Simulation summary

| compound | space group | case | functional | remark | result | measured |
|---|---|---|---|---|---|---|
| Mg2Pb5S4Se3 | R3m | - | PET-OMat-S (machine-learned potential) | - | lowest optical phonon at the zone centre (negative if imaginary) 24.14 cm⁻¹ | - |
| tetragonal CaLaRh2 intermetallic | P4/mmm | - | DFT-PBEsol | - | lowest optical phonon at the zone centre (negative if imaginary) 80.74 cm⁻¹; resistivity from phonons at 300 K (in the basal plane) 19.44 μΩ cm; resistivity from phonons at 300 K (along c) 14.65 μΩ cm; electron-phonon coupling constant λ 0.336; electrons' mean free path at 300 K 8.664 nm | - |
| tetragonal CuInSiS4 | I-4 | -0.5% biaxial strain in the (001) plane | DFT-HSE06 | - | computed smallest direct gap 2.843 eV | - |
| trigonal MoSi2C3 | P3m1 | - | optB88-vdW | - | density of states within about 0.2 eV of the Fermi level 0.253 states/eV per atom | - |
| HfPdGe | F-43m | on the lattice of TiPdGe | PET-OMat-S (machine-learned potential) | without LO-TO splitting | top optical phonon 230 cm-1 | - |
| monoclinic Sn3S4Se2 | C2/m | -4.5% uniaxial strain along [010] | PET-MAD-S 1.6+D3(BJ) (machine-learned potential) | - | energy relative to the unstrained cell 17.47 meV/atom; uniaxial stress, positive in tension -5.415 GPa | - |
| tetragonal Pt5SiAs | P4/mmm | on the lattice of Ni5SiAs | DFT-r2SCAN | - | density of states within about 0.2 eV of the Fermi level 0.326 states/eV per atom | - |
| tetragonal ordered K0.5Rb0.5HF2 | I422 | - | HSE06+BSE | - | binding energy of the lowest direct exciton 1.954 eV; energy of the lowest bright exciton 7.179 eV; refractive index at 589 nm with excitons 1.430 | - |
| orthorhombic Ca2MgAsSb | Cmc21 | at 4 GPa | DFT-PBEsol | - | lowest optical phonon at the zone centre (negative if imaginary) 60.79 cm⁻¹ | - |
| tetragonal LaIrIn3 intermetallic | I4mm | - | DFT (LDA) | - | volume 23 Å³/atom | - |
| rhombohedral ordered Zr0.75Ti0.25S2 | R-3m | at 8 GPa | PET-OMAD-S+D3(BJ) (machine-learned potential) | - | volume 18 Å³/atom | - |
| L12 VIr3 | - | at 6 GPa | DFT-r2SCAN | without LO-TO splitting | top optical phonon 190 cm-1 | - |
| trigonal Nb6CN5 | P-3m1 | - | mBEEF | - | energy of formation -0.9 eV/atom | - |
| tetragonal Nb2VCuAu intermetallic | I4mm | - | DFT (LDA) | doubtful: it includes the strain energy of another functional's geometry | energy of mixing from Nb2VAu2 and Nb2VCu2 in the I4/mmm structure -21.66 meV/atom | - |
| InN | P-6m2 | - | DFT-HSE06 | without LO-TO splitting | top optical phonon 307 cm-1 | InN (F-43m): highest zone-centre phonon 457 cm⁻¹ (film, Raman scattering) |
| TiCuAl3 | P3m1 | - | DFT-PBEsol | without LO-TO splitting | top optical phonon 368 cm-1 | - |
| trigonal ordered Mg1.5Zn0.5GeO4 | P-3m1 | - | DFT-PBEsol | - | energy of formation -2.1 eV/atom | - |
| InB4P4Sb | I-4 | - | PET-OMat-S (machine-learned potential) | - | volume 15 Å³/atom | - |
| Ga3BP4 | R3m | - | MACE-MPA-0 (machine-learned potential) | - | energy of formation -0.2 eV/atom | - |
| orthorhombic FrRb3Br4 (francium rubidium bromide) | Cmmm | - | TM | doubtful: it includes the strain energy of another functional's geometry | energy of formation -1.9 eV/atom | - |
| tetragonal MoRu2 intermetallic | I4/mmm | - | DFT-r2SCAN | - | density of states within about 0.2 eV of the Fermi level 1.233 states/eV per atom; mean Fermi velocity 4.415 10⁵ m/s; Drude plasma energy (mean over directions) 7.755 eV; Drude plasma energy (in the basal plane) 8.172 eV; Drude plasma energy (along c) 6.844 eV; resistivity times mean free path, ρλ (mean over directions) 4.495 10⁻¹⁶ Ω m² | - |
| tetragonal Be2CuAlTe4 (beryllium copper aluminum telluride) | I-42m | - | DFT-PBEsol | without LO-TO splitting | top optical phonon 473 cm-1 | - |
| cubic LiTl2AlF6 (lithium thallium aluminum fluoride) | Fm-3m | - | DFT-PBEsol | doubtful | hole mass (harmonic mean over directions) 0.994 m_e | - |
| InSb-IV | Cmcm | +2.4% uniaxial strain along [100], other dimensions held | DFT-r2SCAN | - | density of states within about 0.4 eV of the Fermi level 0.396 states/eV per atom; energy relative to the unstrained cell 5.222 meV/atom; uniaxial stress, positive in tension 2.194 GPa | - |